DFT results

Calculations on Ca2CoSbO6 (P21/m) with r²SCAN yield a Neel temperature of 141 K, a mean field temperature of 440 K, a magnon bandwidth of 66 meV, a fastest magnon speed of 37 km/s and a slowest magnon speed of 7.2 km/s. Calculations on NiIn2TiO6 (R3) with r²SCAN+U yield a Neel temperature of 3.9 K, a mean field temperature of 4.7 K, a Curie Weiss temperature of -1.6 K, a magnon bandwidth of 1.6 meV and a fastest magnon speed of 0.58 km/s. Calculations on LiCoF4 (P21/c) with r²SCAN+U yield a Neel temperature of 119 K, a mean field temperature of 221 K, a Curie Weiss temperature of -222 K, a magnon bandwidth of 29 meV, a fastest magnon speed of 12 km/s and a slowest magnon speed of 2.5 km/s. When LiCoF4 (P21/c) is measured, the Néel temperature is 150 K (by neutron diffraction, on a powder). Calculations on MgMn2(PO4)2 (P-1) with r²SCAN+U yield a Neel temperature of 12 K, a mean field temperature of 20 K, a Curie Weiss temperature of -9.2 K, a magnon bandwidth of 2.7 meV, a fastest magnon speed of 1.0 km/s and a slowest magnon speed of 0.41 km/s. With r²SCAN+U, we obtain for BaCu2(AsO4)2 (P-1) a Neel temperature of 14 K, a mean field temperature of 30 K, a Curie Weiss temperature of -27 K, a magnon bandwidth of 17 meV, a fastest magnon speed of 8.9 km/s and a slowest magnon speed of 1.8 km/s. With r²SCAN, we obtain for Sr2YCu3O6 (P4/mmm) a Neel temperature of 226 K, a mean field temperature of 385 K, a Curie Weiss temperature of -333 K, a magnon bandwidth of 455 meV, a fastest magnon speed of 140 km/s and a slowest magnon speed of 10 km/s. With r²SCAN+U, we obtain for tavorite LiFe(PO4)(OH) a Neel temperature of 83 K, a mean field temperature of 196 K, a Curie Weiss temperature of -219 K, a magnon bandwidth of 21 meV, a fastest magnon speed of 10 km/s and a slowest magnon speed of 2.0 km/s. Calculations on CuFe2InSe4 (I-42m) with r²SCAN yield a Neel temperature of 280 K, a mean field temperature of 490 K, a Curie Weiss temperature of -512 K, a magnon bandwidth of 68 meV, a fastest magnon speed of 30 km/s and a slowest magnon speed of 11 km/s. Calculations on CoMnAsO6 (C2/c) with r²SCAN+U yield a Neel temperature of 123 K, a mean field temperature of 193 K, a Curie Weiss temperature of -246 K, a magnon bandwidth of 33 meV, a fastest magnon speed of 11 km/s and a slowest magnon speed of 5.8 km/s. With r²SCAN+rVV10, we obtain for C8H16CuF6N4O4V (P2/c) a Neel temperature of 8.5 K, a mean field temperature of 15 K, a Curie Weiss temperature of -10 K, a magnon bandwidth of 9.0 meV, a fastest magnon speed of 1.6 km/s and a slowest magnon speed of 0.81 km/s. With r²SCAN+rVV10, we obtain for K2NiTiS4 (C2/c) a Neel temperature of 12 K, a mean field temperature of 28 K and a Curie Weiss temperature of -25 K. Calculations on Gd3InO6 (R-3) with r²SCAN yield a Neel temperature of 5.4 K, a mean field temperature of 11 K, a Curie Weiss temperature of -16 K, a magnon bandwidth of 0.87 meV, a fastest magnon speed of 0.28 km/s and a slowest magnon speed of 0.17 km/s.